[GGA-PBEsol] In₃Se₄ in R3̄m: logarithmic average phonon frequency ω_log = 9.0 meV, clean-limit London penetration depth = 70 nm, clean-limit coherence length = 2405 nm, product λ⟨ω²⟩ of EPC constant and mean square phonon frequency = 56 meV²
[r²SCAN+U, with HSE06's ε∞] Li₅MnF₈ in Cmmm: highest zone-centre vibrational frequency including the LO shift = 685 cm^-1, Δn(0) = 1.21
[r²SCAN+rVV10] Nd₃AsSe₂ in Immm: E_f = -2.08 eV atom⁻¹
[HSE] Rb₃MnO₃ in P2₁/c: theoretical minimum direct band gap = 2.97 eV
[r²SCAN] SrCdBi2 in I4/mmm: net spin moment = 0.00 μB/atom
[r²SCAN] Pa₂Co₆B in Fm3̄m: V/N = 12.5 Å³/atom
[Meep, on r²SCAN+U] LuCrO4 in I41/amd, gap: own, wavelength: 193, period: 100, width: 30, height: 150: polarization extinction ratio (PER) of the wire grid at 193 nm = 36.4 dB, 193 nm transmittance as a wire-grid polarizer = 28 %
[r²SCAN] ordered Mg₀.₂Zn₀.₈Ag in P4/mmm, (111) slab: work function Φ = 4.35 eV
[r²SCAN+rVV10] CePt₂B₂C in I4/mmm: elastic shear modulus = 96 GPa, E-modulus = 249 GPa
[r²SCAN+U] α-MnO₂: r2SCAN+U BTE phonon MFP at 50% thermal conductivity accumulation at 300 K = 139.4 nm, Γ_4ph/Γ_total of heat-carrying phonons at 300 K (r2SCAN+U, BTE) = 3.3 %
[r²SCAN with the coupling to phonons] ScHf₅N₅ in C2/m: electronic specific heat coefficient γ calculated with r2SCAN = 14.29 mJ/(mol K²)
[r²SCAN] Fe7Ge4 in Cmcm: V/N = 12.9 Å³/atom
[r²SCAN] Ag₂CuTaTe₄ in P4̄2m: V/N = 31.0 Å³/atom
[r²SCAN+rVV10] Li₂MgH₄ in Cmmm, (110) slab: E_vac − E_VBM = 6.20 eV
[r²SCAN, from the optical spectrum] pyrite-type AuSb₂, wavelength: 633, thickness: 10: free-carrier plasma frequency ω_p = 4.86 eV
[r²SCAN+rVV10, from the Fermi surface] Sc₂Pd in Fd3̄m: mean free-carrier plasma frequency ω_pl = 0.90 eV
[r²SCAN+rVV10] Hg₃In₄S in Cmmm: ρ = 9.05 g/cm^3, ΔE vs. competing phases = 28 meV per atom, cohesive energy per atom = 2.15 eV atom⁻¹, DOS at the Fermi level = 0.29 per eV per atom
[strained cells' levels (r²SCAN, without spin-orbit coupling)] CdAl4Sb4S in I-4, temperature: 600, bands: hse06, carriers: holes, doping: 19: valence-band deformation potential = 1.5 eV
[DD-r²SCANH] PrZnSbO in P4/nmm (remark: 4f levels left out): smallest vertical gap relative to the band gap E_g, both from DD-r2SCANH = 0.00 eV
[r²SCAN+U, Reuss's bound at 300 K] 3R-CuFeO₂: Reuss-averaged bulk modulus at 300 K from r2SCAN with a Hubbard U correction = 144.4 GPa [experiment: bulk modulus 156 GPa (delafossite, powder, 3rd-order Birch-Murnaghan fit, high-pressure XRD)]
[r²SCAN] Ba₅Ag₂ in C2/c: E_f = -0.15 eV atom⁻¹
[r²SCAN+rVV10] o-P₂O₅: elastic shear modulus = 28 GPa, E-modulus = 70 GPa [experiment: P2O5 (amorphous): shear modulus 12.1 GPa, Young's modulus 31.1 GPa]
[HSE06, on the structure from r²SCAN+U, of the electrons alone, at long wavelengths] spinel Ni₂GeO₄: refractive index anisotropy (Δn) = 0.000, refractive index (RI) = 2.029
[HSE] CsHgBr₃ in P3₁21: theoretical minimum direct band gap = 2.43 eV, theoretical band-gap energy (incl. SOC) = 2.08 eV [experiment: CsHgBr3 (trigonal noncentrosymmetric, P32): band gap 3.0 eV (powder, UV-vis diffuse reflectance)]